Compound & Space group & Case & Functional & Remark & Result & measured \\
\hline
Hf3Si2 & P4/mbm & (100) surface, 17.4 Å film & HSE06 & - & WF 3.85 eV & - \\
NbMoSn4 & I4/mcm & Bi substituting for Sn, 1 in 16 & r²SCAN+SOC & - & density of states within about 0.4 eV of the Fermi energy 0.557 states/eV per atom & - \\
monoclinic AgCu$_{7}$La$_{2}$Si$_{4}$ & Cm, No. 8 & - & r2SCAN & - & mean atomic volume 15.9 Å^3/atom & - \\
orthorhombic Na$_{2}$CsAs & Pmmn, No. 59 & Va$_{\mathrm{Na}}$[0] defect, 32-atom cell, from the pure elements & MS0 & doubtful: it includes the strain energy of another functional's geometry & E$_{form}$ 1.08 eV & - \\
LiNbO3-type ZnTiO3 & R3c & Mn substituting for Zn, 25% Mn & r2SCAN & - & lattice parameter a 5.115 Å; c lattice constant 13.76 Å; average bond length at the dopant site (6 nearest neighbors) 2.160 Å; ΔV$_{atom}$/V$_{atom}$ 0.957 % & - \\
BaAgBiS3 & P21/m & neutral Ba-on-Bi antisite, 24-atom cell & HSE06 & doubtful: a missing or small moment may come from starting with too little spin, or none & calculated widest band gap in the vicinity of the Fermi level 2.050 eV; net spin magnetic moment per cell 0.000 μ_B; largest local magnetic moment (spin contribution) 0.000 μ_B & - \\
hexagonal TeAsCl & P6$_{3}$mc, No. 186 & 2D form, 1 layer & HSE06+D3(BJ) & doubtful & electron affinity 5.19 eV & - \\
tetragonal Ni$_{4}$Si(110) surface & I4/m, No. 87 & 3.8 Å film & HSE06 & - & density of states within about 0.2 eV of the Fermi energy 0.532 states/eV per atom & - \\
hexagonal cadmium(II) telluride & - & Ir$_{\mathrm{Cd}}$ defect, 1 in 18 & r²SCAN+D3(BJ)-ATM & - & net spin magnetic moment per cell 3 μ_B; largest local magnetic moment (spin contribution) 1.508 μ_B & - \\
trigonal Cu$_{4}$Ca$_{2}$SiGe & P$\bar{3}$m1, No. 164 & Li$_{\mathrm{Cu}}$ defect (next to 3 Cu and 3 Si), 1 in 16 & r²SCAN+SOC & doubtful: it includes the strain energy of another functional's geometry & energy of substitution 0.06 eV & - \\
tetragonal Pt$_{4}$IrSc$_{5}$(101) surface & P4/mmm, No. 123 & 12.8 Å film & HSE06 & doubtful: it includes the strain energy of another functional's geometry & surface formation energy 1.92 J m-2 & - \\
wurtzite gallium monophosphide(11$\bar{2}$0) surface & - & 3.8 Å film & LDA & - & calculated band gap E$_{g}$ 1.88 eV & GaP (P63mc): band gap = 2.19 eV (nanostructure, film, 10 K, photoluminescence excitation) \\
tetragonal Cu$_{4}$PdCa$_{2}$Ge$_{3}$ & P$\bar{4}$m2, No. 115 & Ge$_{\mathrm{i}}$[0] defect, 30-atom cell, from the pure elements & HSE06 & doubtful: it includes the strain energy of another functional's geometry & E$_{form}$ 1.23 eV & - \\
orthorhombic CdAg$_{2}$SiS$_{4}$ & Pmn2$_{1}$, No. 31 & Na$_{\mathrm{Cd}}$ defect, 1 in 4 & PBEsol & - & calculated widest band gap in the vicinity of the Fermi level 1.152 eV; calculated HOMO-LUMO energy gap ΔE$_{HL}$ 0.000 eV & undoped CdAg2SiS4 (Pmn21): band gap = 2.56 eV (powder, diffuse reflectance) \\
monoclinic FeMn$_{3}$B$_{3}$C & Pm, No. 6 & - & LDA & doubtful: it includes the strain energy of another functional's geometry & ΔE$_{f}$ -0.24 eV atom⁻¹ & - \\
SrAgZnSi2 & I-4m2 & Li substituting for Zn, 1 in 5 & PET-OMat-S (machine-learned potential) & - & energy of substitution -0.34 eV & - \\
trigonal Pb$_{2}$K$_{2}$Ge$_{2}$O$_{7}$(10$\bar{1}$0) surface & P$\bar{3}$, No. 147 & 10.0 Å film & LDA & - & ionisation energy 4.95 eV & - \\
Hf2ZrC3 & I4/mmm & (110) surface, 4.6 Å film & r²SCAN+SOC & - & density of states within about 0.2 eV of the Fermi energy 0.078 states/eV per atom & - \\
tetragonal Al$_{4}$FeSc$_{2}$Ge$_{2}$(001) surface & I4/mmm, No. 139 & 9.4 Å film & r2SCAN & - & surface formation energy 0.86 J m-2 & - \\
MgPd2Ga & P4/mmm & Zn substituting for Ga, 1 in 8 & PET-MAD-S 1.6 (machine-learned potential) & doubtful: it relaxed to a cell whose proportions differ from the given one's by over 8% & energy of substitution 0.09 eV & - \\
cubic Bi$_{3}$Yb$_{4}$ & I$\bar{4}$3d, No. 220 & Xe$_{\mathrm{i}}$[0] defect, 28-atom cell, Yb-rich & HSE06 & doubtful: it includes the strain energy of another functional's geometry & E$_{form}$ 7.44 eV & - \\
orthorhombic MnCu$_{2}$SiS$_{4}$ & Pmn2$_{1}$, No. 31 & Si$_{\mathrm{Cu}}$[0] defect, 32-atom cell, from the pure elements & PBEsol & - & E$_{form}$ 2.09 eV & - \\
Pd5Ag2Te & I4mm & neutral Ag vacancy, 32-atom cell, from the pure elements & r2SCAN & - & E$_{form}$ 0.89 eV & - \\
LaBiAl2O6 & Imm2 & Ti substituting for Bi, 1 in 4 & r²SCAN+D3(BJ)-ATM & - & net spin magnetic moment per cell 1 μ_B; largest local magnetic moment (spin contribution) 0.740 μ_B & - \\
tetragonal ZnMg$_{5}$O$_{6}$ & P4/mmm, No. 123 & - & DSH & - & calculated widest band gap in the vicinity of the Fermi level 6.745 eV; calculated HOMO-LUMO energy gap ΔE$_{HL}$ 6.745 eV & - \\
cubic ordered Sr$_{0.75}$Ca$_{0.25}$O & Pm$\bar{3}$m, No. 221 & - & rigid-ion Morse (force field) & - & bulk modulus 83 GPa & - \\
MoPt4 & I4/mmm & - & vdW-DF-cx & - & density of states within about 0.4 eV of the Fermi energy 1.025 states/eV per atom & - \\
monoclinic ordered Sn$_{0.5}$Ge$_{0.25}$Si$_{0.25}$(010) surface & Pm, No. 6 & 6.4 Å film, hydrogen-capped & LDA & - & electron affinity 3.24 eV & - \\
trigonal In$_{2}$AuNiPd & P3m1, No. 156 & - & r2SCAN & - & mean atomic volume 18.2 Å^3/atom & - \\
Cd4HgS4Te & Imm2 & (010) surface, 8.5 Å film & HSE06 & - & calculated lowest direct bandgap 1.604 eV & - \\
monoclinic Ba$_{2}$GeSe$_{4}$ & P2$_{1}$/m, No. 11 & Te$_{\mathrm{Se}}$ defect (site 2 of 3), 1 in 16 & B1WC & - & calculated widest band gap in the vicinity of the Fermi level 2.352 eV; calculated HOMO-LUMO energy gap ΔE$_{HL}$ 2.352 eV & - \\
monoclinic Au$_{4}$Sc & C2/m, No. 12 & Va$_{\mathrm{Au}}$[0] defect, 30-atom cell & r2SCAN & - & mean outward displacement of first-shell atoms from the defect site -0.054 Å; maximum host-atom displacement 0.085 Å & - \\